Calculated properties

HSE06@PBE gives LiInO2 (P3m1) (on the lattice of LiGaO2) a theoretical minimum vertical band gap of 1.945 eV. PET-OMat-S (machine-learned potential) gives NaLiMg2F6 (Amm2) (-1% biaxial strain in the (100) plane) an E_strain of 0.858 meV atom⁻¹ and an average in-plane stress (tensile positive) of -1.292 GPa. GGA-PBE gives tetragonal Mn-Co-Sn compound MnCoSn4 (I422, tetragonal) (remark: doubtful) a net magnetic moment μ of 0.00 μB per atom. r2SCAN meta-GGA predicts that orthorhombic Sn2GeSiO8 (Pmmm, orthorhombic) (+2% biaxial strain in the (100) plane) has a longest Si–neighbour distance in the first coordination sphere of 1.997 Å and a lattice strain Δd/d_0 of the (100) planes of -1.286 %. GGA-PBEsol gives monoclinic silver sulfide AgS (C2/c, monoclinic) (-2.4% biaxial strain in the (001) plane) a cell parameter a of 5.907 Å, a b lattice parameter of 4.127 Å, a c-axis lattice parameter of 6.364 Å, a mass density of 6.240 g cm⁻³, an average distance from each atom to its closest neighbor of 2.411 Å and a shortest S–neighbor distance in the first coordination shell of 2.411 Å. PET-OMat-S (machine-learned potential) gives La2FeNiGa4 (Amm2) (+3.6% biaxial strain in the (001) plane) an E_strain of 19.38 meV atom⁻¹ and an average in-plane stress (tensile positive) of 4.141 GPa. Experimentally, MgGeO3 (C2/c) has a = 9.604, b = 8.937, c = 5.16 Å (298 K, X-ray powder diffraction, on the paper's own axes). Experimentally, MgGeO3 (ilmenite, R-3) at ambient pressure has a density of 4.97 g/cm³. GGA-PBE gives clinopyroxene MgGeO3 (at 4.5 GPa) a cell parameter a of 9.622 Å, a b lattice parameter of 8.943 Å, a c-axis lattice parameter of 5.188 Å, a mass density of 4.386 g cm⁻³, an average distance from each atom to its closest neighbor of 1.819 Å and a shortest Mg–neighbor distance in the first coordination shell of 2.027 Å. Experimentally, CdO (Fm-3m) has a smallest direct gap of 2.29 eV (polycrystal, optical, degenerate n-type, annealed at 1000 C, Burstein shifted, photocurrent spectroscopy). r2SCAN meta-GGA gives wurtzite CdO (P63mc) (+2% biaxial strain in the (11-20) plane) (remark: doubtful: the gap is so narrow that the bands may be crossed or inverted) a theoretical minimum vertical band gap of 0.090 eV. r2SCAN meta-GGA gives RbAgI2 (P-3m1) (at 4 GPa) a theoretical minimum vertical band gap of 3.139 eV. GGA-PBE gives rhombohedral thallium bismuth selenide TlBiSe2 (R-3m, rhombohedral) a cell volume per atom of 30.6 A^3/atom. Experimentally, unstrained Ga2O3 (α (corundum), R-3c) has a smallest direct gap of 5.3 eV. GLLB-SC gives alpha-Ga2O3 (+4.5% shear strain between [0001] and [1-100]) a theoretical minimum vertical band gap of 5.012 eV. rev-vdW-DF2 gives trigonal ordered WS0.75Se1.25 (P3m1, trigonal) (-2% biaxial strain in the (0001) plane) a cell volume per atom of 19.0 A^3/atom. r2SCAN meta-GGA gives tetragonal Cd2HgSSe2 (I-4m2, tetragonal) an elastic Debye temperature θ_D of 174.4 K. PBE+U gives orthorhombic potassium iron tin oxide K2FeSn2O6 (C2221, orthorhombic) an enthalpy of formation of -1.83 eV/atom. GGA-PBEsol gives cubic barium zirconium ruthenium oxide Ba2ZrRuO6 (Fm-3m, cubic) (at 1.5 GPa) a net magnetic moment μ of 0.20 μB per atom. MACE-MPA-0 (machine-learned potential) gives orthorhombic hafnium vanadium oxide HfVO4 (Pmn21, orthorhombic) a bulk modulus of 141 GPa.